Simulation summary

LDA predicts that L10 NiCu (remark: doubtful) has a DOS near EF (about ±0.2 eV) of 1.080 states/eV per atom.
PBEsol gives LaMo2B2 in I4/mmm a DOS near EF (about ±0.2 eV) of 0.283 states/eV per atom, a direction-averaged ωp of 4.111 eV, a ħω_p,ab of 4.868 eV, an unscreened plasma frequency along c of 1.820 eV, a product of resistivity and electron mean free path, averaged over directions of 19.60 10⁻¹⁶ Ω m² and a basal-plane resistivity scaling figure of merit (ρ0λ) of 14.71 10⁻¹⁶ Ω m².
LDA gives α′-Ag3In in Pm-3m (remark: doubtful) a DOS near EF (about ±0.2 eV) of 0.283 states/eV per atom.
PBE+SOC predicts that A15 V3Sn has a DOS near EF (about ±0.2 eV) of 1.475 states/eV per atom.
PBEsol predicts that HfSi2 in Fddd has a DOS near EF (about ±0.2 eV) of 0.299 states/eV per atom, a direction-averaged ωp of 5.744 eV and a product of resistivity and electron mean free path, averaged over directions of 12.40 10⁻¹⁶ Ω m². In experiments on HfSi2 (Cmcm), the plasma energy is 1.5 eV (Drude parameters from optical data collated by Nava et al.).
PBEsol predicts that TiHfCN in P3m1 has a DOS near EF (about ±0.2 eV) of 0.396 states/eV per atom, an avg. Fermi velocity vF of 4.093 10⁵ m/s, a shear modulus (VRH average) of 151.9 GPa, a Young's modulus (Voigt–Reuss–Hill average) of 380.8 GPa, an elastic stiffness constant C11 of 495.3 GPa and an elastic stiffness constant C12 of 152.9 GPa.
PBE gives fcc Ir in Fm-3m a DOS near EF (about ±0.2 eV) of 0.960 states/eV per atom, an avg. Fermi velocity vF of 7.581 10⁵ m/s, a direction-averaged ωp of 10.36 eV and a product of resistivity and electron mean free path, averaged over directions of 3.764 10⁻¹⁶ Ω m². Experiment gives Ir (Fm-3m) a product of resistivity and mean free path of 3.8 10⁻¹⁶ Ω m² (film, 295 K, by Fuchs' model, Fuchs-Sondheimer fit of resistivity against thickness).
PBEsol gives TiNbGe in P3m1 a DOS near EF (about ±0.2 eV) of 0.771 states/eV per atom, an avg. Fermi velocity vF of 2.958 10⁵ m/s, a direction-averaged ωp of 3.699 eV, a ħω_p,ab of 4.419 eV, an unscreened plasma frequency along c of 1.411 eV and a product of resistivity and electron mean free path, averaged over directions of 14.54 10⁻¹⁶ Ω m².
revPBE predicts that δ′-niobium mononitride in P63/mmc (at 8 GPa) has a DOS near EF (about ±0.2 eV) of 0.203 states/eV per atom and an avg. Fermi velocity vF of 4.544 10⁵ m/s.
LDA predicts that TiRh2In in Fm-3m (on the lattice of TiCu2In) has a DOS near EF (about ±0.2 eV) of 0.848 states/eV per atom and an avg. Fermi velocity vF of 2.545 10⁵ m/s.
RPBE predicts that AlB2-type titanium diboride in P6/mmm has a DOS near EF (about ±0.2 eV) of 0.135 states/eV per atom, a direction-averaged ωp of 3.600 eV, a ħω_p,ab of 3.713 eV, an unscreened plasma frequency along c of 3.364 eV, a product of resistivity and electron mean free path, averaged over directions of 22.40 10⁻¹⁶ Ω m² and a basal-plane resistivity scaling figure of merit (ρ0λ) of 20.44 10⁻¹⁶ Ω m².
PBEsol gives Ti2Ag in I4/mmm a DOS near EF (about ±0.2 eV) of 0.706 states/eV per atom, an avg. Fermi velocity vF of 3.293 10⁵ m/s, a direction-averaged ωp of 3.994 eV, a ħω_p,ab of 3.682 eV, an unscreened plasma frequency along c of 4.554 eV and a product of resistivity and electron mean free path, averaged over directions of 13.34 10⁻¹⁶ Ω m².
r2SCAN gives TiAl3-type TaGa3 (-1.2% biaxial strain in the (001) plane) a DOS near EF (about ±0.2 eV) of 0.153 states/eV per atom, an avg. Fermi velocity vF of 4.014 10⁵ m/s, a ħω_p,ab of 2.497 eV, an unscreened plasma frequency along c of 2.641 eV, a basal-plane resistivity scaling figure of merit (ρ0λ) of 47.56 10⁻¹⁶ Ω m² and an E_strain of 4.988 meV atom⁻¹.
PBEsol gives LaCu2Si2 in I4/mmm a DOS near EF (about ±0.2 eV) of 0.279 states/eV per atom, a direction-averaged ωp of 4.905 eV, a ħω_p,ab of 4.903 eV, an unscreened plasma frequency along c of 4.911 eV, a product of resistivity and electron mean free path, averaged over directions of 15.50 10⁻¹⁶ Ω m² and a basal-plane resistivity scaling figure of merit (ρ0λ) of 16.14 10⁻¹⁶ Ω m².
r2SCAN predicts that molybdenum (Mo) (+4.5% shear strain between [001] and [110]) has a DOS near EF (about ±0.2 eV) of 0.567 states/eV per atom, an avg. Fermi velocity vF of 8.265 10⁵ m/s, a direction-averaged ωp of 8.664 eV, a product of resistivity and electron mean free path, averaged over directions of 6.223 10⁻¹⁶ Ω m² and a shear component of the stress tensor of 5.006 GPa. Experiment gives Mo (Im-3m) a product of resistivity and mean free path of 7.7 10⁻¹⁶ Ω m² (film, 295 K, by Fuchs' model, Fuchs-Sondheimer fit of resistivity against thickness). Experiment gives unstrained Mo (Im-3m) a plasma energy of 7.5 eV.
PBE gives AuAg2In in P-3m1 a DOS near EF (about ±0.2 eV) of 0.287 states/eV per atom, an avg. Fermi velocity vF of 10.72 10⁵ m/s, a direction-averaged ωp of 8.054 eV, a ħω_p,ab of 8.383 eV, an unscreened plasma frequency along c of 7.352 eV and a product of resistivity and electron mean free path, averaged over directions of 9.733 10⁻¹⁶ Ω m².
WC gives ZrWC in P3m1 a DOS near EF (about ±0.2 eV) of 0.562 states/eV per atom and an avg. Fermi velocity vF of 2.112 10⁵ m/s.
PBE predicts that PtCuAl2 in P4/mmm has a DOS near EF (about ±0.2 eV) of 0.256 states/eV per atom and an avg. Fermi velocity vF of 10.17 10⁵ m/s.
r2SCAN gives Ni3Si in Pm-3m (at 3 GPa) (remark: doubtful) a DOS near EF (about ±0.2 eV) of 0.462 states/eV per atom.
optB88-vdW gives VAlN2 in P-4m2 a DOS near EF (about ±0.2 eV) of 0.616 states/eV per atom, an avg. Fermi velocity vF of 1.664 10⁵ m/s, a near-EF spin polarization of 50.73 % and a maximum spin magnetic moment on a single atom of 1.527 μ_B.
MS2 gives YAl2 in Fd-3m a DOS near EF (about ±0.2 eV) of 0.526 states/eV per atom.
PBEsol predicts that VNbC in I-4m2 has a DOS near EF (about ±0.2 eV) of 0.872 states/eV per atom, a shear modulus (VRH average) of 71.50 GPa, a Young's modulus (Voigt–Reuss–Hill average) of 192.1 GPa, an elastic stiffness constant C11 of 405.2 GPa, an elastic stiffness constant C12 of 169.5 GPa and an elastic stiffness constant C13 of 121.3 GPa.
LDA+SOC gives RuCu2Al in Fm-3m a DOS near EF (about ±0.2 eV) of 0.607 states/eV per atom and an avg. Fermi velocity vF of 3.673 10⁵ m/s.
PBE gives NiIr3 in P4/mmm a DOS near EF (about ±0.2 eV) of 1.084 states/eV per atom and an avg. Fermi velocity vF of 4.161 10⁵ m/s.